* TaNb<sub>2</sub>C<sub>3</sub> in P-3m1, #164: PBEsol volume per atom 11.0 Å^3/atom
* rocksalt TaC in Fm-3m, #225, under 12 GPa pressure: PBEsol volume per atom 10.6 Å^3/atom; vs observed: TaC (Fm-3m) at ambient pressure: volume 11.04 Å³/atom (diffraction)
* TiSiC2 in P-4m2: vdW-DF-cx volume per atom 11.8 Å^3/atom
* α-NiS: LDA volume per atom 12.5 Å^3/atom; vs observed: volume 13.71 Å³/atom (300 K, diffraction)
* AlBN<sub>2</sub> in P-4m2, #115: PBE volume per atom 8.2 Å^3/atom
* ZrGa2-type TiAl<sub>2</sub>: SevenNet-0 (machine-learned potential) volume per atom 16.0 Å^3/atom; vs observed: volume 16.09 Å³/atom (diffraction)
* NbGa3 in I4/mmm, +1.5% biaxial strain in the (001) plane: r2SCAN volume per atom 16.0 Å^3/atom; vs observed: unstrained NbGa3 (I4/mmm): volume 15.65 Å³/atom (293 K, diffraction)
* IrRh<sub>3</sub>Al<sub>4</sub> in Im-3m, #229: PBEsol volume per atom 13.2 Å^3/atom
* Si<sub>2</sub>N in P4<sub>2</sub>/mnm, #136: PBEsol volume per atom 19.6 Å^3/atom
* CrB-type CaSi, under 6 GPa pressure: PBEsol volume per atom 21.1 Å^3/atom; vs observed: CaSi (Cmcm) at ambient pressure: volume 24.22 Å³/atom (diffraction)
* cubic BaCl2 in Fm-3m: PBEsol volume per atom 31.7 Å^3/atom; vs observed: volume 32.95 Å³/atom (diffraction)
* MgCN<sub>2</sub> in R-3m, #166, +2.4% isotropic strain within the (0001) plane: r2SCAN volume per atom 11.3 Å^3/atom